When Ga0.75Al0.25As (alloy, F-43m) is measured, the band gap is 1.81 eV (film, 300 K, direct, reflectivity). At the GGA-PBE level, the (010) surface of Ga3AlAs4 (Cm) (4.1 Å film) shows a calculated smallest direct gap of 1.796 eV. At the DFT-LDA level, the (010) surface plane of orthorhombic Cd2SnO4 (cadmium stannate) (Pbam) (film thickness 5.0 Å) (remark: doubtful: it includes the strain energy of another functional's geometry) shows a surface energy of 1.3 J/m². Experiment gives the (110) surface of ZnSe (F-43m) an ionisation energy of 6.82 eV ((110) face). At the GGA-PBEsol level, the (110) surface plane of ZnSe (zinc selenide) (film thickness 15.9 Å) shows an ionization potential of 5.7 eV. At the GGA-PBE level, orthorhombic TiNbO4 (Cmmm) shows a density of states within about 0.2 eV of the Fermi level of 0.607 states/eV per atom. At the GGA-PBEsol level, tetragonal NaAgPtH4 (I-4m2) shows an energy of formation of -0.1 eV per atom. According to DFT-LDA, the (001) surface plane of tetragonal LiAlO2 (lithium aluminate) (P41212) (film thickness 4.7 Å) (remark: doubtful: it includes the strain energy of another functional's geometry) has a surface energy of 1.8 J/m². According to GGA-PBE, orthorhombic WTe2CrO12 (Pmm2) (remark: doubtful: the cell and its end members may not have kept one structure) has an energy of mixing from W3CrO12 and Te3CrO12 in the Pmm2 structure of -10.96 meV/atom. At the r²SCAN level, the (110) surface plane of cubic TiFe (Pm-3m) (film thickness 6.2 Å) (remark: doubtful) shows a surface energy of 3.0 J/m². At the r2SCAN+rVV10 level, the Sb_Mo defect (next to 6 S) in hexagonal MoSSe (P-6m2) (site fraction 1/8) (remark: doubtful) shows a net spin moment of the cell of 0.157 μB and a largest spin moment on one atom of 0.046 μB. At the PBE+D3(BJ) level, a 2D form of 1T-tantalum disulfide (P-3m1) (number of layers: 1) shows a density of states within about 0.2 eV of the Fermi level of 0.491 states/eV per atom. At the GGA-PBEsol level, rhombohedral ordered Na0.5Li0.5Ta0.5Nb0.5O3 (R3) shows a volume of 11 Å³ per atom. In experiments on bulk SnS2 (P-3m1), the smallest direct gap is 2.88 eV (optical measurement). According to HSE06@PBE, a 2D form of 4H-tin disulfide (number of layers: 1) has a calculated smallest direct gap of 2.658 eV. According to GGA-PBEsol, triclinic ordered In0.6Al0.4As0.8Sb0.1P0.1 (P1) has a mean electron mass of 0.04 electron masses. According to DFT-LDA, the neutral Ga_As defect in CuAu-ordered Ga0.5Al0.5As (P-4m2) (simulation box of 32 atoms) has a mean outward shift of the defect site's first shell of neighbours of 0.007 Å and a largest shift of a host atom of 0.119 Å. At the GGA-PBE level, Zn6STe5 (Cm) shows a lattice constant a of 15.89 Å, a lattice constant b of 4.283 Å and a lattice constant c of 10.21 Å. At the B3LYP level, tetragonal Ba3In2O5F2 (I4/mmm) shows a calculated widest gap near the Fermi level of 3.623 eV and a calculated gap between filled and empty levels of 3.623 eV. At the r2SCAN+D3(BJ) level, trigonal ordered In0.5Ga0.5Se (P-3m1) shows an energy of formation of -0.6 eV per atom. When Al2O3 (R-3c) is measured, the volume is 8.47 Å³/atom (diffraction). At the rigid-ion Morse (force field) level, α-Al2O3 (R-3c) shows a volume of 8 Å³ per atom. At the GGA-PBEsol level, monoclinic GeHfSn2Si2N8 (Pm) (remark: doubtful) shows a hole mass (harmonic mean over directions) of 1.636 m_e. According to GGA-PBE, the (101) surface of RuNiSi4 (P4/mmm) (6.4 Å film) has a density of states within about 0.2 eV of the Fermi level of 0.441 states/eV per atom. At the r2SCAN+rVV10 level, a neutral Nb vacancy (site 2 of 2) in Nb2WMoS8 (Pmm2) (24-atom cell, from the pure elements) shows a defect formation energy of 6.0 eV. According to rSCAN, orthorhombic LiSbF2Br2 (Pmn21) has a calculated smallest direct gap of 3.332 eV. At the GGA-PBEsol level, the Al_Ge defect (next to 4 Ge) in monoclinic Ge2Si2C (Cm) (site fraction 1/12) shows a density of states within about 0.4 eV of the Fermi level of 0.186 states/eV per atom. According to GGA-PBE, monoclinic HfSnO4 (P21/m) has a volume of 12 Å³ per atom. According to r²SCAN, the (111) surface of C (Fd-3m) (16.5 Å film, hydrogen-capped) has a distance between the film's outermost nuclei other than H of 14.86 Å and a shortest distance between two atoms other than H of 1.533 Å. At the PET-OMat-S (machine-learned potential) level, the (110) surface plane of tetragonal RuNiAl2 (P4/mmm) (film thickness 4.2 Å) shows a surface energy of 2.0 J/m². According to r²SCAN, the (110) surface plane of triclinic GeCSi4 (P-1) (film thickness 13.8 Å) has an electron affinity of 4.8 eV. At the GGA-PBEsol level, the neutral V_I defect in trigonal Mg2AsI (P3m1) (simulation box of 36 atoms) shows a mean outward shift of the defect site's first shell of neighbours of -0.021 Å and a largest shift of a host atom of 0.218 Å. At the DFT-LDA level, the neutral Al_Ga defect (site 1 of 3) in monoclinic Ga3Al4As7 (Cm) (relative to the pure elements, supercell of 42 atoms) (remark: doubtful: it includes the strain energy of another functional's geometry) shows a defect formation energy of -0.3 eV. According to PBEsol+D3(BJ), the (001) surface plane of orthorhombic BaH2 (barium hydride) (Pnma) (film thickness 7.8 Å) has an electron affinity of 1.1 eV. At the AM05 level, monoclinic ordered Ta0.5Nb0.5Ga3 (C2/m) shows a density of states within about 0.4 eV of the Fermi level of 0.231 states/eV per atom. At the PBE+D3(BJ) level, monoclinic ScSb3Se2Te4 (Cm) shows a calculated widest gap near the Fermi level of 0.305 eV and a calculated gap between filled and empty levels of 0.305 eV.